Computed values

| Formula | Space group | Case | lab value | Theory | Result |
|---|---|---|---|---|---|
| pyrite-type ZnSe2 | - | - | - | HSE | calculated band gap 1.66 eV |
| cubic NbAlBa2O6 | Fm-3m, No. 225 | - | - | HSE | energy of formation -3.03 eV/atom |
| BeIrSbS2 | Pca21 | - | - | r²SCAN+rVV10 | density 7.56 g/cm³; cohesive energy 4.89 eV/atom |
| monoclinic AuAsTe | C2/c, No. 15 | temperature: 300 | - | Boltzmann equation in PET-MAD, on a structure that the potential relaxed and DFT didn't | mean lattice thermal conductivity at 300 K by the Boltzmann equation in a learned potential 2.89 W/(m K); lattice thermal conductivity in its best direction at 300 K by the Boltzmann equation in a learned potential 4.45 W/(m K); lattice thermal conductivity in its worst direction at 300 K by the Boltzmann equation in a learned potential 1.28 W/(m K); ratio of the best direction's lattice thermal conductivity to the worst's at 300 K by the Boltzmann equation in a learned potential 3.49; mean lattice thermal conductivity with one isotope of each element at 300 K by the Boltzmann equation in a learned potential 2.91 W/(m K); mean width of the phonons, as a share of their frequency, at 300 K by the Boltzmann equation in a learned potential 1.07 % |
| CaZnAlSbO6 | P42/n | (001) surface | - | r²SCAN | surface energy 1.57 J/m2 |
| monoclinic Ga2In2AuAg3Te8 | P2, No. 3 | - | - | strained cells' levels (r²SCAN, without spin-orbit coupling) | holes' deformation potential 2.7 eV |
| tetragonal CuAgO2 | I41/a, No. 88 | - | - | r²SCAN+U | energy of formation -0.47 eV/atom |
| rhombohedral Zr3Li2N4 | R-3m, No. 166 | - | - | r²SCAN, from the optical spectrum | plasma energy of the free electrons 4.18 eV |
| monoclinic WZnO3F2 | C2/m, No. 12 | - | - | r²SCANh, of the electrons alone, at long wavelengths | birefringence 0.113; refractive index 1.758 |
| monoclinic AlMnCaF7 | P2/m, No. 10 | - | - | r²SCAN+U | volume 14.3 Å³/atom |
| Cs4CdGa12Sb6P4 | Cm | - | - | r²SCAN | calculated band gap 0.59 eV |
| tetragonal WScC2 | I41/amd, No. 141 | - | - | GGA-PBEsol | net moment 0.00 μB/atom |
| hexagonal InAgMg3Ba | P-6m2, No. 187 | - | - | r²SCAN | density 4.44 g/cm³; energy above competing phases 69 meV/atom; cohesive energy 2.30 eV/atom; states at Fermi level 0.57 per eV per atom |
| Zr3Ti2Pt3 | P63/mcm | - | - | r²SCAN | net moment 0.00 μB/atom |
| rhombohedral CuNi4Co3Si16 | R-3m, No. 166 | (10-17) surface, spin-paired calculation | - | r²SCAN | surface energy 1.49 J/m2 |
| tetragonal GaZnCsSb2 | I-4m2, No. 119 | - | - | HSE | volume 32.0 Å³/atom |
| Ag2ZnSnS4 | Pm | - | - | r²SCAN+rVV10 | volume 20.5 Å³/atom |
| rhombohedral Ti7B10N2 | R-3m, No. 166 | - | - | r²SCAN | energy of formation -1.25 eV/atom |
| rhombohedral Y3PS3 | R3c, No. 161 | - | - | r²SCAN | volume 21.0 Å³/atom |
| orthorhombic PtMn2O6 | Pbcn, No. 60 | - | - | r²SCAN+U | energy of formation -1.44 eV/atom |
| hexagonal HgTa2C | P63/mmc, No. 194 | - | - | r²SCAN | volume 15.4 Å³/atom |
| orthorhombic Ta2MgO4 | Pnnm, No. 58 | temperature: 300 | - | Boltzmann equation in PET-MAD, on a structure that the potential relaxed and DFT didn't | share of the lattice thermal conductivity that is tunnelling between modes at 300 K by the Boltzmann equation in a learned potential 0.39 %; share of the heat-carrying phonons' scattering that is by four-phonon collisions at 300 K by the Boltzmann equation in a learned potential 3.3 %; free path beyond which half of the heat is carried at 300 K by the Boltzmann equation in a learned potential 80.4 nm; lattice thermal conductivity along a at 300 K by the Boltzmann equation in a learned potential 49.46 W/(m K); lattice thermal conductivity along b at 300 K by the Boltzmann equation in a learned potential 10.77 W/(m K); lattice thermal conductivity along c at 300 K by the Boltzmann equation in a learned potential 56.06 W/(m K) |
| cubic Co13Ti16 | I-43m, No. 217 | - | - | r²SCAN | width of the hyperbolic range of photon energy 0.00 eV; chroma C* 1; lightness L* 82; redness a* 0.00; yellowness b* -1; least plasma energy over polarisations 0.85 eV |
| Fe8Co3Ni | P-3m1 | (02-21) surface | - | r²SCAN | work function 4.86 eV |
| tetragonal MgSiN2 | P41212, No. 92 | - | MgSiN2 (Pna21): smallest direct gap 6.35 eV (film, optical transmittance) | HSE | calculated least direct gap 4.96 eV |
| tetragonal AlAuTe2 | I-42d, No. 122 | - | - | HSE06+D3 | static permittivity 11.3 |
| tetragonal ZnK2GeS4 | I-42m, No. 121 | temperature: 300 | - | HSE | lattice thermal conductivity along c at 300 K by the Boltzmann equation in HSE06 4.00 W/(m K) |
| WO3 | Pbcn | - | WO3 (P21/c): volume 13.24 Å³/atom (diffraction) | r²SCAN+U | volume 13.5 Å³/atom |
| InAl4N5 | I-4 | - | - | r²SCAN+rVV10 | density 4.33 g/cm³; energy above competing phases 41 meV/atom; cohesive energy 5.49 eV/atom |
| monoclinic TlAsS2 | Cc, No. 9 | - | TlAsS2 (lorandite, P21/c): band gap 1.8 eV | r²SCAN | calculated band gap 1.31 eV |
| Mo2Ru | I4/mmm | - | - | r²SCAN | shear modulus 82 GPa; Young's modulus 224 GPa |
| ScRu2Sb | Fm-3m | - | - | r²SCAN | bulk modulus 198 GPa |